formula  space group  theory  result  lab value
orthorhombic CoMnS2  Pmc21, #26  r2SCAN+rVV10  volume 19.4 Å³ per atom  -
Ba2ZrSnO6  P4/mmm  HSEsol  calculated E_g^dir 5.58 eV; calculated band gap in the presence of spin-orbit coupling 5.34 eV; density ρ 6.88 g/cm^3; formation energy with respect to competing phases 8 meV atom⁻¹  BaZr0.5Sn0.5O3 (alloy, Pm-3m): band gap 4.2 eV (UV-vis diffuse reflectance at room temperature)